First-principles data

crystal & symmetry & case & functional & remark & result & lab value \\
\hline
niobium arsenide(100) surface & I41md, no. 109 & 5.2 Å film & PBEsol & - & E_vac − EF 4.5 eV & - \\
TaNb3O8 & Pmmm & - & optB86b-vdW & doubtful: it includes the strain energy of another functional's geometry & E_form -2.7 eV per atom & - \\
ZrCr3Al2C2 & P3m1 & Mn substituting for Cr (site 1 of 3), 1 in 12 & PBEsol & doubtful & electronic DOS in a window of about ±0.4 eV centered on the Fermi energy 0.685 states/eV per atom; total spin magnetic moment of the cell 5.436 Bohr magnetons; maximum atom-resolved spin moment 1.671 Bohr magnetons & - \\
cubic perovskite LAO & - & - & SevenNet-l3i5 (machine-learned potential) & - & atomic volume 11 Å^3/atom & volume 11.11 Å³/atom (diffraction) \\